Calculated properties

Task: estimate the DFT-PBEsol result for ScFeCo4Ga2 (I41/amd).
Answer: E_f -0.34 eV atom⁻¹

Q: What does DFT-r2SCAN give for the (010) facet of Y7Ta3O18 (P-1) (remark: may be polar)?
A: The E_surf is 1.53 J m⁻².

Q: What does a photodiode's simulation (drift-diffusion, with HSE06's gap and AMSET on r2SCAN's bands) give for zircon-type YAsO4 (I41/amd) (wavelength: 193, thickness: 1000, diameter: 30, bias: 2, gap: HSE06, bands: semilocal)?
A: The photodetector bandwidth is 1.48 GHz, the photodiode quantum efficiency (QE) at 193 nm is 1 %, the bandwidth × quantum efficiency is 0.02 GHz and the saturation current density J_sat is 606.5 A/cm².

Task: estimate the r2SCAN+U result for CaV3O8 (P21/m).
Answer: K_0 61 GPa

Q: What does DFT-HSE06 give for ordered Mg0.5Zn2.5N2 (C2)?
A: The magnetic moment per atom is 0.00 μB/atom.

Q: What does r2SCAN+rVV10 with the gap of HSE06, with independent particles give for tetragonal Na3PS4 (P-421c)?
A: The thin-film extinction coefficient (k) at λ = 193 nm is 1.07 and the n_film(193 nm) is 2.55.

Q: What does r2SCANh, of the electrons alone, at long wavelengths give for LaScNb6O12 (P-31m)?
A: The optical birefringence is 1.101 and the refractive index n is 2.903.

Q: What does DFT-r2SCAN give for Mn2FeCo2 (I4/mmm)?
A: The rigidity modulus is 106 GPa and the Young's modulus (Y) is 259 GPa.

Q: What does strained cells' stresses (r2SCAN) give for BN (P63/mmc) (temperature: 300, bands: hse06, carriers: holes, doping: 19)?
A: The P-wave modulus (AMSET input) is 253 GPa.

Q: What does DFT-r2SCAN give for Ca2NiCuH6 (Fm-3m)?
A: The ΔR between polarizations at 555 nm is 0 points.

Task: estimate the r2SCAN+U result for CuV2O6 (P-1).
Answer: rigidity modulus 28 GPa and Young's modulus (Y) 68 GPa

Task: estimate the r2SCAN+rVV10 result for LiGa6Si (Cmc21).
Answer: mean atomic volume 20.3 Å³/atom

Task: estimate the r2SCAN, from the optical spectrum result for YSiI (P-3m1).
Answer: ω_p,intra 3.97 eV

Task: estimate the DFT-HSE06 result for ramsdellite-type TiO2.
Answer: computed E_g (direct) 4.28 eV, theoretical density 3.89 g/cm^3 and energy relative to the most stable decomposition products 62 meV per atom
Experiment gives it a density of 3.87 g/cm³ (TiO2-R (ramsdellite)). Experiment gives TiO2 (anatase, I41/amd) a smallest direct gap of 3.98 eV (experiment quoted from earlier work).

Task: estimate the DFT-r2SCAN result for CaLa2PdAu5In3 (I-4m2).
Answer: mean atomic volume 22.4 Å³/atom

Q: What does DFT-r2SCAN give for RhIrO4 (Cmmm)?
A: The theoretical density is 9.46 g/cm^3, the energy relative to the most stable decomposition products is -9 meV per atom, the energy of cohesion is 4.97 eV atom⁻¹ and the electronic density of states at the Fermi level N(E_F) is 0.40 per eV per atom.